Task: estimate the DFT-PBEsol result for Hf2CN (R-3m).
Answer: a 3.219 Å, cell length c 15.77 Å, ρ 13.49 g/cc, avg. NN distance r_NN 2.271 Å and shortest interatomic distance 2.267 Å

Task: estimate the DFT (r2SCAN) result for YRu3B2 (P6/mmm).
Answer: a 5.484 Å and cell length c 3.017 Å
Experiment gives it a = 5.483, c = 3.022 Å (295 K, powder X-ray diffraction).

Q: What does DFT-PBEsol give for Sn2GeSeTe2 (P3m1)?
A: The a is 4.269 Å, the cell length c is 10.59 Å, the ρ is 6.400 g/cc, the avg. NN distance r_NN is 2.933 Å and the shortest interatomic distance is 2.881 Å.

Q: What does DFT-PBE give for ordered NiGe0.5Si0.5 (Pmn21)?
A: The a is 3.401 Å, the cell length b is 5.323 Å, the cell length c is 5.733 Å, the ρ is 6.978 g/cc, the avg. NN distance r_NN is 2.321 Å and the shortest interatomic distance is 2.280 Å.

Task: estimate the DFT-PBEsol result for Sn substituting for Lu in LaY2LuO6 (P3m1) (1 in 4).
Answer: a 3.699 Å, cell length c 11.67 Å, average of the 7 shortest interatomic distances from the doping site 2.412 Å and change in average atomic volume 0.613 %

Q: What does rVV10 give for a 2D sheet of GeYSbTe4?
A: The a is 4.303 Å and the thickness t measured between outermost atomic centres is 11.59 Å.

Q: What does DFT (LDA) give for Nb3Sb (P42/mmc) ((001) biaxial strain, ε_∥ = -2.4%)?
A: The a is 5.078 Å and the cell length c is 5.298 Å.

Task: estimate the DFT-PBE result for a Ti substitutional on Hf in HfTaNbC3 (P3m1) (1 out of 4).
Answer: a 3.190 Å, cell length c 7.811 Å, average of the 6 shortest interatomic distances from the doping site 2.246 Å and change in average atomic volume -1.438 %

Q: What does DFT-PBEsol give for an Al substitutional on Ge in ordered Ge0.5Si0.5O2 (I41md) (1 out of 6)?
A: The a is 6.090 Å, the cell length c is 5.566 Å, the average of the 6 shortest interatomic distances from the doping site is 1.876 Å and the change in average atomic volume is -0.335 %.

Task: estimate the PBE+D3(BJ) result for ordered InSe0.5S0.5 (P-6m2).
Answer: a 3.953 Å and cell length c 16.57 Å

Q: What does DFT-PBE give for Pb5CdS5Te (P1)?
A: The a is 4.302 Å, the cell length b is 7.350 Å and the cell length c is 11.51 Å.

Q: What does DFT-PBEsol give for rock salt CdS (Fm-3m)?
A: The a is 5.391 Å.
Experimentally, it has a = 5.464 Å (powder).

Q: What does DFT-PBEsol give for MnFe (Pm-3m)?
A: The a is 2.772 Å, the ρ is 8.636 g/cc, the avg. NN distance r_NN is 2.401 Å and the shortest interatomic distance is 2.401 Å.

Q: What does DFT-PBEsol give for Ni substituting for Pt in Ru2Pt (R32) (12.5% Ni)?
A: The a is 4.688 Å, the cell length c is 12.95 Å, the average of the 12 shortest interatomic distances from the doping site is 2.655 Å and the change in average atomic volume is -1.208 %.

Q: What does DFT-PBEsol give for an Ag substitutional on Mn in MnTiO3 (R3c) (1 out of 8)?
A: The a is 5.117 Å, the cell length c is 13.83 Å, the average of the 6 shortest interatomic distances from the doping site is 2.381 Å and the change in average atomic volume is 0.781 %.

Q: What does DFT-PBEsol give for PdSeS (P21/c)?
A: The a is 5.609 Å, the cell length b is 5.700 Å, the ρ is 6.111 g/cc, the avg. NN distance r_NN is 2.283 Å, the β (conventional cell) is 91.27 deg and the shortest interatomic distance is 2.113 Å.